Computed values

formula  space group  case  measured  method  remark  result
W2V2Si3Ge  Pm  -  -  HISS  -  density of states within about 0.2 eV of the Fermi energy 0.437 states/eV per atom
YGa₄ScN₆  P3m1, trigonal  -  -  hybrid DFT (HSE06)  doubtful: it includes the strain energy of another functional's geometry  ΔH_f -0.8 eV/atom
Pb₃Si₅  Pmm2, orthorhombic  -  -  optB88-vdW  -  speed of sound (shear waves, polycrystal) 1.846 km/s; θ_D from the mean sound velocity 203.4 K
NaGaAs  C2/m  -  -  PET-MAD-S 1.6 (machine-learned potential)  without LO-TO splitting  ω_max(Γ) 261 1/cm
AuPbAs  P3m1, trigonal  -  -  DFT (r2SCAN)  -  density of states within about 0.2 eV of the Fermi energy 0.175 states/eV per atom
MgYPdSi₂  F222, orthorhombic  -  -  HISS  -  volume 18 Å3/atom
Be₂SbN₃  Cmc2₁, orthorhombic  in the unit cell of Be₂PN₃  -  TASK  -  calculated minimum vertical band gap 3.289 eV
MgZn3O4  P-4m2  +2% biaxial strain in the (001) plane  Mg0.25Zn0.75O (alloy, wurtzite, P63mc): band gap 3.8 eV (film, 300 K, optical absorption)  N12-SX  -  calculated minimum vertical band gap 3.043 eV
MoRu  P4/nmm, tetragonal  -  -  DFT (r2SCAN)  -  volume 15 Å3/atom
TaW₂MoP₄  C2, monoclinic  -  -  hybrid DFT (HSE06)  doubtful: it includes the strain energy of another functional's geometry  ΔH_f -0.7 eV/atom
Ba₂NF  R3̄m, rhombohedral  P = 6 GPa  -  BEEF-vdW  -  volume 22 Å3/atom
AuBiOTe  Cmme, orthorhombic  -  -  DFT (r2SCAN)  -  volume 22 Å3/atom